Relaxed structures from a DFT study of Be on Zr's site in HfZrO4 (Cmmm)

They can include metastable forms and reference structures, such as a clean host or a free molecule. Learned potentials proposed many of the starting structures, and made any amorphous part.

A periodic cell (BeHf12O48Zr11, charge +1, net moment 1 μB), relaxed in HSE06 with forces of up to 0.30 eV/Å left:
72
Lattice="6.855 -6.8707 0 -6.855 -6.8707 0 0 0 -9.7154" pbc="T T T"
Hf -3.43 -10.178 -9.682
O -3.81 -6.128 -8.659
O -3.544 -4.907 -8.278
O 0.042 -12.447 -8.15
O 0.016 -1.343 -8.161
Zr 0 -10.317 -8.118
O 3.398 -9.019 -8.102
O -3.486 -8.889 -8.054
O 0.038 -8.228 -8.111
Zr 3.276 -6.814 -8.063
O -0.018 -5.569 -8.129
O 3.395 -4.729 -8.112
Zr 0 -3.471 -8.117
Be -3.466 -7.38 -7.492
O 4.753 -6.88 -6.553
O 1.342 -10.361 -6.497
Hf -3.45 -10.274 -6.472
O -1.345 -10.325 -6.513
O -4.753 -7.042 -6.466
O -2.188 -6.994 -6.547
Hf -6.805 -6.913 -6.509
Hf -0.132 -6.903 -6.516
O -1.377 -3.463 -6.528
O 1.306 -3.442 -6.478
Hf 3.41 -10.2 -6.404
O 2.068 -6.867 -6.446
O 0.003 -12.444 -4.891
Zr -0.039 -10.335 -4.879
O 3.432 -8.968 -4.862
O -0.013 -8.228 -4.888
Zr -3.474 -6.856 -4.908
Zr 3.528 -6.806 -4.893
O -0.068 -5.558 -4.907
O -3.418 -4.755 -4.896
O 3.437 -4.743 -4.859
Zr -0.039 -3.458 -4.876
O -0.051 -1.346 -4.861
O -3.413 -8.974 -4.841
O 1.327 -10.354 -3.28
O -4.744 -6.851 -3.26
O -2.061 -6.856 -3.273
Hf 0.059 -6.886 -3.293
O 2.116 -6.821 -3.319
Hf -3.444 -3.475 -3.257
O 1.313 -3.448 -3.277
Hf -3.449 -10.269 -3.232
O -1.347 -10.324 -3.233
Hf -6.805 -6.884 -3.241
O 4.774 -6.826 -3.217
O -1.353 -3.45 -3.23
O 3.403 -8.928 -1.712
O 0.101 -8.232 -1.701
Zr -3.227 -6.824 -1.696
Zr 3.339 -6.761 -1.679
O 0.055 -5.551 -1.663
O 0.063 -12.445 -1.57
Zr 0.012 -10.31 -1.642
O -3.541 -8.913 -1.617
O -3.468 -4.742 -1.6
O 3.413 -4.708 -1.59
Zr 0.018 -3.467 -1.635
O 0.055 -1.325 -1.583
O -1.974 -7.025 -0.249
Hf 3.414 -10.117 -0.118
O -1.341 -10.294 -0.021
O 1.343 -10.289 -0.017
Hf -0.025 -6.911 -0.036
O 2.093 -6.901 -0.032
O 4.664 -6.896 -0.013
Hf 6.579 -6.889 -0.002
O -1.365 -3.437 -0.02
O 1.327 -3.443 -0.003

A periodic cell (BeHf12O48Zr11), relaxed in HSE06 with forces of up to 0.50 eV/Å left:
72
Lattice="6.855 -6.8707 0 -6.855 -6.8707 0 0 0 -9.7154" pbc="T T T"
Hf -3.431 -10.244 -9.671
Hf -3.431 -3.456 -9.665
O 1.329 -3.439 -9.698
O -3.428 -6.848 -9.309
O 0.048 -12.43 -8.158
O 0.011 -1.315 -8.173
Zr 0.009 -10.305 -8.098
O 3.401 -8.887 -8.113
O 0.016 -8.203 -8.121
O -0.036 -5.544 -8.109
O 3.401 -4.752 -8.098
O -3.431 -4.582 -8.072
Zr -0.021 -3.446 -8.098
O -3.428 -9.002 -8.011
Zr 3.313 -6.843 -8.045
Be -3.417 -7.422 -7.68
O -4.707 -7.012 -6.615
O -2.163 -7.014 -6.617
O -1.337 -10.35 -6.487
O 1.306 -10.268 -6.461
Hf 3.411 -10.295 -6.518
Hf -6.762 -6.891 -6.523
Hf -0.118 -6.891 -6.502
O 4.768 -6.848 -6.518
O 1.307 -3.453 -6.466
O -1.335 -3.363 -6.482
O 2.053 -6.846 -6.437
Hf 3.41 -3.448 -6.449
Zr -3.435 -6.848 -5.014
O 0.038 -12.426 -4.894
Zr -0.029 -10.305 -4.863
O -0.062 -8.199 -4.861
Zr 3.481 -6.873 -4.88
O -0.121 -5.543 -4.891
O -3.416 -4.762 -4.878
Zr -0.035 -3.431 -4.863
O -0.015 -1.314 -4.866
O -3.416 -8.978 -4.84
O 3.433 -8.938 -4.817
O 3.435 -4.77 -4.819
Hf 0.001 -13.729 -3.262
O 1.319 -10.308 -3.255
O -4.77 -6.868 -3.329
O -2.122 -6.865 -3.254
Hf -0.024 -6.856 -3.265
O 2.059 -6.832 -3.289
O 1.318 -3.442 -3.258
O -1.34 -10.334 -3.211
Hf 3.417 -10.273 -3.237
O 4.767 -6.835 -3.199
O -1.339 -3.408 -3.21
Hf 3.415 -3.43 -3.221
Zr -3.453 -6.846 -1.768
Zr 3.307 -6.854 -1.668
O 0.113 -12.435 -1.569
Zr 0.02 -10.288 -1.617
O -3.518 -8.94 -1.61
O 3.393 -8.935 -1.647
O 0 -8.186 -1.64
O -0.009 -5.535 -1.629
O -3.494 -4.771 -1.621
O 3.397 -4.742 -1.591
Zr 0.022 -3.433 -1.615
O 0.105 -1.287 -1.577
O -2.088 -6.94 -0.15
O -1.337 -10.312 -0.01
O 1.321 -10.269 -0.005
Hf 0.009 -6.868 -0.002
Hf 6.558 -6.863 -0.003
O 2.037 -6.838 -0.008
O 4.656 -6.838 -0.021
O -1.329 -3.395 -0.029

A periodic cell (BeHf12O48Zr11, charge -2), relaxed in HSE06 with forces of up to 0.29 eV/Å left:
72
Lattice="6.855 -6.8707 0 -6.855 -6.8707 0 0 0 -9.7154" pbc="T T T"
Hf -3.42 -10.265 -9.667
O -1.315 -10.326 -9.71
Hf -0.016 -6.87 -9.708
O 4.736 -6.895 -9.713
Hf -3.412 -3.477 -9.714
O -1.316 -3.43 -9.706
O -2.081 -6.716 -9.542
O -0.025 -12.411 -8.096
Zr 0.006 -10.317 -8.095
O -3.427 -9.1 -8.095
O 3.395 -9.017 -8.095
O 0.033 -8.213 -8.096
Zr 3.423 -6.888 -8.095
Be -2.58 -6.209 -8.096
O 0.035 -5.52 -8.096
O -3.282 -4.797 -8.096
O 3.418 -4.819 -8.096
Zr 0.039 -3.413 -8.095
O -0.005 -1.332 -8.096
O -2.08 -6.717 -6.649
Hf -3.42 -10.264 -6.523
O -1.316 -10.325 -6.481
O 1.345 -10.344 -6.473
Hf -6.819 -6.869 -6.475
Hf -0.016 -6.87 -6.482
O 2.077 -6.883 -6.47
O 4.736 -6.894 -6.479
Hf -3.412 -3.478 -6.477
O -1.317 -3.43 -6.485
O 1.333 -3.442 -6.455
O -4.884 -6.842 -6.237
Zr -3.43 -6.877 -4.964
Zr -0.01 -10.331 -4.859
O -3.371 -8.983 -4.87
O 3.431 -8.993 -4.87
O -0.054 -8.206 -4.883
Zr 3.434 -6.861 -4.854
O -0.001 -5.546 -4.852
Zr -0.005 -3.428 -4.857
O -0.09 -12.4 -4.828
O -3.394 -4.755 -4.845
O 3.425 -4.778 -4.83
O -0.07 -1.351 -4.84
Hf -3.42 -10.305 -3.238
O -1.326 -10.286 -3.238
O 1.332 -10.302 -3.238
Hf -6.806 -6.885 -3.238
O -4.752 -6.872 -3.238
O -2.084 -6.867 -3.237
Hf -0.055 -6.881 -3.239
O 2.072 -6.916 -3.238
O 4.749 -6.9 -3.238
O -1.332 -3.457 -3.238
Hf -3.422 -3.435 -3.238
O 1.337 -3.409 -3.238
O -0.09 -12.4 -1.648
Zr -0.01 -10.331 -1.617
O -3.37 -8.983 -1.606
O 3.431 -8.993 -1.606
O -0.053 -8.205 -1.593
Zr 3.435 -6.861 -1.622
O -0.002 -5.546 -1.623
O -3.394 -4.755 -1.631
O 3.424 -4.778 -1.645
Zr -0.004 -3.428 -1.619
O -0.07 -1.351 -1.636
Zr -3.43 -6.877 -1.511
O -4.884 -6.843 -0.239
O 1.345 -10.343 -0.003
Hf -6.819 -6.869 -0.001
O 2.077 -6.883 -0.006
O 1.332 -3.442 -0.021

A periodic cell (BeHf12O48Zr11, charge -1, net moment 1 μB), relaxed in HSE06 with forces of up to 0.17 eV/Å left:
72
Lattice="6.855 -6.8707 0 -6.855 -6.8707 0 0 0 -9.7154" pbc="T T T"
O -1.347 -10.285 -9.682
Hf -0.011 -6.863 -9.71
O 4.73 -6.888 -9.714
Hf -3.415 -3.497 -9.713
O 1.362 -3.4 -9.704
O -2.082 -6.73 -9.537
O -0.027 -12.401 -8.096
Zr 0.029 -10.311 -8.096
O -3.433 -9.001 -8.095
O 3.396 -9.027 -8.095
O 0.042 -8.206 -8.095
Zr 3.423 -6.919 -8.095
Be -2.578 -6.214 -8.096
O 0.033 -5.51 -8.095
O -3.281 -4.805 -8.096
O 3.419 -4.8 -8.095
Zr 0.006 -3.41 -8.095
O -0.014 -1.324 -8.096
O -2.082 -6.73 -6.655
O -1.348 -10.286 -6.509
O 1.34 -10.344 -6.466
Hf -6.823 -6.861 -6.474
Hf -0.011 -6.863 -6.482
O 2.083 -6.875 -6.47
O 4.729 -6.888 -6.477
Hf -3.414 -3.498 -6.477
O -1.316 -3.429 -6.475
O 1.362 -3.399 -6.487
Hf 3.434 -3.546 -6.423
O -4.88 -6.851 -6.244
Zr -3.427 -6.889 -4.968
Zr -0.009 -10.315 -4.855
O -3.377 -9.011 -4.885
O 3.43 -9.015 -4.866
O -0.053 -8.197 -4.882
O 0.009 -5.53 -4.858
Zr -0.002 -3.415 -4.853
O -0.097 -12.384 -4.835
Zr 3.433 -6.926 -4.847
O -3.394 -4.773 -4.848
O 3.423 -4.794 -4.816
O -0.07 -1.342 -4.838
Hf -3.421 -10.27 -3.238
O -1.333 -10.279 -3.238
O 1.325 -10.305 -3.238
Hf -6.803 -6.87 -3.238
O -4.752 -6.885 -3.238
O -2.083 -6.882 -3.237
Hf -0.056 -6.864 -3.238
O 2.076 -6.928 -3.237
O 4.746 -6.907 -3.237
Hf -3.421 -3.472 -3.238
O -1.324 -3.455 -3.237
O 1.344 -3.402 -3.238
O 3.423 -4.794 -1.659
O -0.096 -12.384 -1.641
Zr -0.01 -10.315 -1.62
O -3.377 -9.011 -1.591
O 3.43 -9.015 -1.61
O -0.052 -8.197 -1.593
Zr 3.433 -6.925 -1.628
O 0.01 -5.531 -1.618
O -3.395 -4.772 -1.627
Zr -0.002 -3.414 -1.622
O -0.069 -1.342 -1.638
Zr -3.427 -6.888 -1.508
O -4.879 -6.853 -0.229
Hf 3.433 -3.546 -0.052
O 1.34 -10.343 -0.009
Hf -6.822 -6.861 -0.001
O 2.083 -6.875 -0.005
O -1.316 -3.428 -0.001

A periodic cell (BeHf12O48Zr11, charge +3, net moment 1 μB), relaxed in DD-RSH-CAM with forces of up to 0.19 eV/Å left:
72
Lattice="6.855 -6.8707 0 -6.855 -6.8707 0 0 0 -9.7154" pbc="T T T"
O 1.345 -10.327 -9.713
O -2.169 -7.026 -9.61
O -0.063 -12.437 -8.162
Zr -0.026 -10.323 -8.121
O -3.235 -8.998 -8.131
O 3.398 -9.049 -8.116
O -0.15 -8.217 -8.137
Be -2.375 -7.705 -8.149
Zr 3.222 -6.847 -8.109
O 0.03 -5.555 -8.122
O 3.363 -4.785 -8.125
Zr 0.011 -3.446 -8.12
O 0.051 -1.298 -8.147
O -4.359 -6.091 -7.868
O -3.692 -5.02 -7.902
O -2.116 -7.045 -6.673
O -4.771 -6.446 -6.646
O -1.331 -10.371 -6.488
Hf -3.43 -10.296 -6.514
O 1.334 -10.303 -6.506
Hf -0.022 -6.873 -6.499
O 2.071 -6.934 -6.456
O 4.693 -6.904 -6.543
Hf 6.685 -6.869 -6.518
O -1.363 -3.415 -6.522
O 1.326 -3.424 -6.504
Hf 3.411 -10.129 -6.362
Zr -3.273 -6.867 -4.975
O 0.001 -12.448 -4.887
Zr -0.016 -10.324 -4.879
O -3.459 -8.931 -4.918
O -0.017 -8.209 -4.878
O -0.071 -5.555 -4.907
O -3.36 -4.759 -4.901
O 3.434 -4.74 -4.873
Zr -0.01 -3.437 -4.885
O 0.061 -1.308 -4.918
O 3.419 -8.956 -4.79
Zr 3.494 -6.799 -4.847
O 1.334 -10.366 -3.262
Hf -3.443 -10.264 -3.273
Hf -6.722 -6.875 -3.255
O -4.635 -6.856 -3.279
O -2.043 -6.875 -3.335
Hf 0.088 -6.894 -3.287
O 2.118 -6.828 -3.287
O -1.337 -3.427 -3.251
O 1.314 -3.444 -3.265
O -1.341 -10.304 -3.25
O 4.784 -6.859 -3.236
Hf -3.434 -3.522 -3.247
O 3.406 -8.976 -1.672
O -0.031 -8.2 -1.665
Zr -3.176 -6.891 -1.739
Zr 3.393 -6.803 -1.692
O 3.415 -4.743 -1.662
O 0.08 -12.46 -1.586
Zr 0.001 -10.322 -1.641
O -3.469 -8.929 -1.624
O -0.102 -5.565 -1.65
O -3.43 -4.817 -1.569
Zr 0.001 -3.44 -1.642
O 0.056 -1.319 -1.596
O -1.33 -10.363 -0.051
Hf 3.412 -10.162 -0.127
O 2.039 -6.916 -0.056
Hf -3.428 -10.303 -0.023
Hf -0.054 -6.861 -0.036
O 4.633 -6.915 -0.008
Hf 6.553 -6.89 -0.021
O -1.364 -3.445 -0.002
O 1.329 -3.433 -0.021

A periodic cell (BeHf12O48Zr11, charge +2), relaxed in DD-RSH-CAM with forces of up to 0.20 eV/Å left:
72
Lattice="6.855 -6.8707 0 -6.855 -6.8707 0 0 0 -9.7154" pbc="T T T"
O -2.191 -7.007 -9.615
O -0.06 -12.417 -8.171
O 0.036 -1.298 -8.151
Zr -0.001 -10.301 -8.115
O 3.395 -9.048 -8.113
O -3.333 -8.947 -8.125
O 0.008 -8.207 -8.133
Be -2.72 -7.47 -8.124
Zr 3.238 -6.862 -8.105
O 0.009 -5.554 -8.118
O 3.374 -4.77 -8.123
Zr 0 -3.447 -8.115
O -3.648 -4.908 -7.981
O -4.154 -6.217 -7.923
O -4.722 -6.473 -6.68
O -2.1 -7.051 -6.645
Hf -3.43 -10.279 -6.519
O -1.336 -10.335 -6.498
O 1.31 -10.286 -6.472
Hf -0.031 -6.886 -6.502
O 2.086 -6.902 -6.453
O 4.728 -6.88 -6.546
Hf 6.747 -6.839 -6.536
O -1.353 -3.417 -6.512
O 1.321 -3.425 -6.502
Hf 3.399 -10.234 -6.409
Zr -3.32 -6.868 -4.997
O 0.009 -12.434 -4.885
Zr -0.027 -10.31 -4.872
O -3.468 -8.942 -4.906
O -0.013 -8.201 -4.868
Zr 3.511 -6.831 -4.868
O -0.051 -5.546 -4.901
O -3.372 -4.776 -4.871
O 3.433 -4.752 -4.878
Zr -0.02 -3.429 -4.887
O 0.071 -1.298 -4.926
O 3.415 -8.981 -4.83
O -2.047 -6.88 -3.35
O 1.325 -10.337 -3.253
Hf -6.74 -6.877 -3.261
O -4.655 -6.871 -3.272
Hf 0.074 -6.873 -3.282
O 2.118 -6.852 -3.286
O 1.308 -3.449 -3.258
Hf 3.404 -3.425 -3.269
O -1.356 -10.308 -3.249
O 4.779 -6.881 -3.231
Hf -3.439 -3.476 -3.241
O -1.342 -3.407 -3.248
Zr -3.172 -6.894 -1.765
O -0.051 -8.193 -1.663
Zr 3.376 -6.837 -1.673
O 0.057 -12.45 -1.597
Zr -0.019 -10.31 -1.641
O 3.397 -9.01 -1.619
O -3.469 -8.936 -1.631
O -0.097 -5.558 -1.644
O -3.437 -4.836 -1.592
O 3.41 -4.756 -1.648
Zr -0.013 -3.44 -1.633
O 0.055 -1.312 -1.594
Hf 3.396 -10.275 -0.059
Hf -3.429 -10.282 -0.012
O -1.337 -10.327 -0.031
O 1.322 -10.32 -0.027
Hf -0.08 -6.875 -0.02
O 2.038 -6.886 -0.05
O 4.647 -6.9 -0.007
Hf 6.567 -6.876 -0.017
O -1.362 -3.45 0
O 1.322 -3.43 -0.021

A periodic cell (BeHf12O48Zr11, charge +1, net moment 1 μB), relaxed in DD-RSH-CAM:
72
Lattice="6.855 -6.8707 0 -6.855 -6.8707 0 0 0 -9.7154" pbc="T T T"
Hf -3.431 -10.19 -9.684
O -3.785 -6.102 -8.617
O -3.527 -4.896 -8.256
O 0.035 -12.453 -8.152
O 0.003 -1.337 -8.162
Zr 0 -10.315 -8.119
O 3.399 -9.028 -8.107
O -3.478 -8.894 -8.053
O 0.031 -8.227 -8.117
Zr 3.277 -6.816 -8.063
O -0.021 -5.567 -8.127
O 3.394 -4.729 -8.108
Zr -0.002 -3.471 -8.12
Be -3.459 -7.394 -7.477
O 1.336 -10.356 -6.501
Hf -3.451 -10.273 -6.471
O -1.339 -10.327 -6.509
O -4.748 -7.05 -6.47
O -2.194 -7.004 -6.533
Hf -6.804 -6.916 -6.508
Hf -0.134 -6.907 -6.521
O 2.073 -6.873 -6.456
O 4.748 -6.881 -6.543
O -1.371 -3.456 -6.522
O 1.3 -3.438 -6.484
Hf 3.409 -10.206 -6.409
O 0.008 -12.448 -4.891
Zr -0.032 -10.334 -4.88
O 3.433 -8.97 -4.867
O -0.009 -8.225 -4.891
Zr -3.485 -6.858 -4.909
Zr 3.514 -6.806 -4.889
O -0.062 -5.562 -4.911
O -3.428 -4.752 -4.895
O 3.437 -4.742 -4.858
Zr -0.03 -3.459 -4.875
O -0.051 -1.343 -4.86
O -3.424 -8.98 -4.841
O 1.321 -10.354 -3.276
O -4.743 -6.855 -3.257
O -2.064 -6.857 -3.285
Hf 0.06 -6.886 -3.296
O 2.117 -6.826 -3.312
Hf -3.445 -3.469 -3.259
O 1.31 -3.441 -3.271
Hf -3.449 -10.267 -3.232
O -1.341 -10.323 -3.238
Hf -6.808 -6.884 -3.238
O 4.767 -6.829 -3.224
O -1.348 -3.452 -3.235
O 3.402 -8.934 -1.704
O 0.1 -8.228 -1.699
Zr -3.211 -6.829 -1.71
Zr 3.339 -6.764 -1.681
O 0.067 -5.55 -1.668
O 0.051 -12.447 -1.57
Zr 0.01 -10.305 -1.643
O -3.52 -8.918 -1.612
O -3.465 -4.743 -1.611
O 3.409 -4.71 -1.594
Zr 0.018 -3.469 -1.634
O 0.047 -1.32 -1.581
O -1.969 -6.988 -0.268
Hf 3.413 -10.132 -0.119
O -1.337 -10.295 -0.019
O 1.338 -10.297 -0.02
Hf -0.024 -6.905 -0.036
O 2.097 -6.894 -0.031
O 4.65 -6.892 -0.014
Hf 6.558 -6.888 -0.005
O -1.361 -3.438 -0.023
O 1.323 -3.435 -0.003

A periodic cell (BeHf12O48Zr11), relaxed in DD-RSH-CAM with forces of up to 0.38 eV/Å left:
72
Lattice="6.855 -6.8707 0 -6.855 -6.8707 0 0 0 -9.7154" pbc="T T T"
Hf -3.436 -10.242 -9.676
Hf -3.437 -3.444 -9.672
O 1.322 -3.436 -9.701
O -3.399 -6.859 -9.305
O 0.029 -12.435 -8.156
O -0.003 -1.312 -8.171
Zr 0.007 -10.306 -8.099
O 3.398 -8.878 -8.115
O 0.014 -8.201 -8.12
O -0.033 -5.548 -8.109
O 3.398 -4.746 -8.101
O -3.432 -4.55 -8.078
Zr -0.02 -3.447 -8.099
O -3.426 -9.011 -8.006
Zr 3.313 -6.84 -8.037
Be -3.408 -7.432 -7.672
O -4.701 -7.022 -6.608
O -2.168 -7.023 -6.596
O -1.331 -10.343 -6.485
O 1.301 -10.272 -6.466
Hf 3.413 -10.283 -6.519
Hf -6.762 -6.893 -6.522
Hf -0.119 -6.893 -6.501
O 4.76 -6.849 -6.512
O -1.328 -3.371 -6.482
O 1.303 -3.449 -6.468
O 2.055 -6.847 -6.441
Hf 3.413 -3.45 -6.447
Zr -3.447 -6.849 -5.008
O 0.043 -12.431 -4.893
Zr -0.025 -10.308 -4.864
O -0.055 -8.198 -4.861
Zr 3.474 -6.87 -4.882
O -0.11 -5.547 -4.891
O -3.422 -4.76 -4.886
Zr -0.031 -3.431 -4.864
O -0.008 -1.313 -4.865
O -3.422 -8.982 -4.839
O 3.432 -8.937 -4.815
O 3.432 -4.767 -4.818
Hf 0.006 -13.729 -3.258
O 1.314 -10.306 -3.253
O -4.763 -6.866 -3.309
O -2.115 -6.863 -3.259
Hf -0.015 -6.857 -3.266
O 2.067 -6.832 -3.283
O 1.312 -3.442 -3.256
O -1.337 -10.327 -3.217
Hf 3.415 -10.277 -3.241
O 4.762 -6.836 -3.208
O -1.337 -3.414 -3.216
Hf 3.413 -3.431 -3.221
Zr -3.427 -6.845 -1.767
O 3.393 -8.933 -1.657
Zr 3.314 -6.852 -1.672
O 0.08 -12.431 -1.573
Zr 0.014 -10.289 -1.62
O -3.509 -8.939 -1.613
O 0.002 -8.184 -1.64
O -0.009 -5.538 -1.628
O -3.485 -4.77 -1.621
O 3.396 -4.74 -1.594
Zr 0.018 -3.434 -1.618
O 0.073 -1.291 -1.58
O -2.08 -6.95 -0.149
O -1.337 -10.309 -0.008
O 1.311 -10.269 -0.007
Hf 0.026 -6.868 -0.002
Hf 6.555 -6.863 -0.01
O 2.048 -6.839 -0.01
O 4.649 -6.838 -0.019
O -1.326 -3.396 -0.027

A periodic cell (BeHf12O48Zr11, charge -2), relaxed in DD-RSH-CAM with forces of up to 0.14 eV/Å left:
72
Lattice="6.855 -6.8707 0 -6.855 -6.8707 0 0 0 -9.7154" pbc="T T T"
Hf -3.42 -10.285 -9.671
O -1.308 -10.327 -9.71
Hf -0.013 -6.867 -9.713
O -1.31 -3.426 -9.709
O -2.08 -6.703 -9.541
O -0.019 -12.413 -8.096
Zr 0.007 -10.314 -8.096
O -3.426 -9.138 -8.096
O 3.398 -9.018 -8.095
O 0.032 -8.206 -8.096
Zr 3.422 -6.893 -8.095
Be -2.573 -6.195 -8.096
O 0.036 -5.523 -8.096
O -3.267 -4.78 -8.096
O 3.42 -4.831 -8.096
Zr 0.035 -3.413 -8.096
O -0.001 -1.329 -8.096
O -2.079 -6.703 -6.65
Hf -3.42 -10.285 -6.52
O -1.308 -10.327 -6.481
O 1.342 -10.345 -6.474
Hf -6.83 -6.868 -6.473
Hf -0.014 -6.866 -6.479
O 2.081 -6.883 -6.469
O 4.724 -6.894 -6.475
Hf -3.409 -3.468 -6.475
O -1.31 -3.426 -6.482
O 1.327 -3.44 -6.456
O -4.895 -6.843 -6.207
Zr -3.425 -6.876 -4.958
Zr -0.009 -10.327 -4.858
O -3.374 -8.988 -4.876
O 3.431 -8.996 -4.865
O -0.052 -8.203 -4.883
Zr 3.43 -6.864 -4.85
O -0.001 -5.546 -4.851
Zr -0.005 -3.429 -4.855
O -0.088 -12.399 -4.827
O -3.397 -4.752 -4.849
O 3.425 -4.78 -4.823
O -0.068 -1.349 -4.838
Hf -3.419 -10.303 -3.238
O -1.321 -10.286 -3.238
O 1.329 -10.309 -3.238
Hf -6.812 -6.884 -3.238
O -4.751 -6.873 -3.238
O -2.082 -6.869 -3.238
Hf -0.055 -6.88 -3.238
O 2.075 -6.914 -3.238
O 4.742 -6.899 -3.238
O -1.328 -3.457 -3.238
Hf -3.421 -3.437 -3.238
O 1.334 -3.406 -3.238
O 3.425 -4.78 -1.653
O -0.087 -12.399 -1.648
Zr -0.009 -10.327 -1.617
O -3.374 -8.988 -1.599
O 3.431 -8.996 -1.61
O -0.051 -8.203 -1.593
Zr 3.43 -6.864 -1.626
O -0.001 -5.545 -1.625
O -3.397 -4.752 -1.627
Zr -0.005 -3.429 -1.62
O -0.067 -1.349 -1.638
Zr -3.424 -6.876 -1.517
O -4.895 -6.844 -0.269
O 1.342 -10.344 -0.002
Hf -6.83 -6.868 -0.003
O 2.081 -6.882 -0.006
O 4.725 -6.895 -0.001
Hf -3.409 -3.468 -0.001
O 1.327 -3.44 -0.019

A periodic cell (BeHf12O48Zr11, charge -1, net moment 1 μB), relaxed in DD-RSH-CAM with forces of up to 0.12 eV/Å left:
72
Lattice="6.855 -6.8707 0 -6.855 -6.8707 0 0 0 -9.7154" pbc="T T T"
O -1.344 -10.298 -9.686
Hf -0.013 -6.863 -9.712
Hf -3.411 -3.489 -9.713
O 1.359 -3.411 -9.707
O -2.079 -6.71 -9.537
O -0.023 -12.403 -8.096
Zr 0.021 -10.311 -8.096
O -3.43 -9.007 -8.095
O 3.398 -9.024 -8.095
O 0.039 -8.203 -8.096
Zr 3.423 -6.922 -8.095
Be -2.567 -6.196 -8.096
O 0.036 -5.514 -8.095
O -3.262 -4.783 -8.096
O 3.42 -4.804 -8.095
Zr 0.01 -3.411 -8.095
O -0.009 -1.325 -8.096
O -2.079 -6.711 -6.655
O -1.344 -10.298 -6.505
O 1.336 -10.343 -6.47
Hf -6.829 -6.863 -6.474
Hf -0.013 -6.863 -6.479
O 2.088 -6.873 -6.469
O 4.718 -6.886 -6.473
Hf -3.411 -3.489 -6.477
O -1.308 -3.425 -6.475
O 1.359 -3.411 -6.483
Hf 3.434 -3.556 -6.426
O -4.894 -6.851 -6.21
Zr -3.425 -6.889 -4.968
Zr -0.009 -10.314 -4.855
O -3.379 -9.019 -4.891
O 3.43 -9.016 -4.862
O -0.048 -8.197 -4.882
O 0.009 -5.533 -4.855
O -3.397 -4.768 -4.851
Zr -0.003 -3.416 -4.853
O -0.094 -12.387 -4.833
Zr 3.429 -6.929 -4.842
O 3.423 -4.789 -4.817
O -0.071 -1.342 -4.836
Hf -3.419 -10.261 -3.237
O -1.33 -10.281 -3.237
O 1.321 -10.311 -3.238
Hf -6.805 -6.872 -3.238
O -4.747 -6.886 -3.238
O -2.085 -6.884 -3.238
Hf -0.059 -6.867 -3.238
O 2.079 -6.926 -3.238
O 4.739 -6.906 -3.237
Hf -3.421 -3.473 -3.238
O -1.321 -3.457 -3.237
O 1.341 -3.402 -3.238
O 3.423 -4.789 -1.658
O -0.093 -12.386 -1.642
Zr -0.009 -10.315 -1.62
O -3.379 -9.019 -1.585
O 3.43 -9.016 -1.613
O -0.047 -8.197 -1.594
Zr 3.429 -6.929 -1.633
O 0.009 -5.533 -1.621
O -3.398 -4.768 -1.624
Zr -0.004 -3.416 -1.622
O -0.07 -1.342 -1.639
Zr -3.424 -6.888 -1.508
O -4.894 -6.852 -0.265
O 1.336 -10.342 -0.005
Hf -6.828 -6.863 -0.002
O 2.088 -6.873 -0.006
O 4.718 -6.885 -0.002
Hf 3.434 -3.556 -0.05
O -1.308 -3.425 -0.001
